We ran DFT (LDA) on the nickel telluride NiTe2 (P6_3/mmc, #194) and found that its K0 is 49 GPa. Measurements on NiTe2 (P-3m1) find a bulk modulus of 53.3 GPa (synchrotron powder XRD at room temperature).
We ran DFT-PBE on the indium gallium nitride In2GaN3 (P3m1, #156) and found that its K0 is 132 GPa.
We ran SevenNet-l3i5 (machine-learned potential) on PbGe (F-43m) and found that its K0 is 33 GPa.
When the Hf-Ta-W compound HfTaW4 (F-43m, #216) is calculated with SevenNet-l3i5 (machine-learned potential), the K0 is 242 GPa.
When the Ta-Mo-Li compound Ta2MoLi (Fm-3m, #225) is calculated with PET-OMAD-S (machine-learned potential), the K0 is 168 GPa.
When GaAlWO6 (P-421m) is calculated with DFT-PBE, the K0 is 205 GPa.
When the potassium yttrium hafnium oxide KYHf2O6 (Fm-3m, #225) is calculated with DFT-PBE, the K0 is 165 GPa.
We ran PET-OMat-S (machine-learned potential) on the Ti-Nb-Mo compound TiNbMo2 (C2/m, #12) and found that its K0 is 188 GPa.
We ran PET-MAD-S 1.6 (machine-learned potential) on Pb3C2Ge (P3m1) and found that its K0 is 59 GPa.
We ran PET-OMat-S (machine-learned potential) on Mn2SSe (P3m1) (remark: not the ground state) and found that its K0 is 52 GPa.
We ran PET-OMat-S (machine-learned potential) on NbVCN (Pmm2) and found that its K0 is 306 GPa.
We ran DFT-PBE on the Mo-Ni compound MoNi (P4/mmm, #123) and found that its K0 is 235 GPa.
When wurtzite CdS (P63mc) is calculated with r2SCAN+D3(BJ), the K0 is 63 GPa. Experiment gives it a bulk modulus of 62 GPa (wurtzite, 298 K).
We ran r2SCAN+D3(BJ) on the gallium aluminum arsenide Ga2AlAs3 (I-4m2, #119) and found that its K0 is 78 GPa.
When the scandium aluminum oxide Sc3AlO6 (R3, #146) is calculated with MACE-MPA-0 (machine-learned potential), the K0 is 178 GPa.
When Al7P3As2Sb2 (R3m) is calculated with SevenNet-0 (machine-learned potential), the K0 is 66 GPa.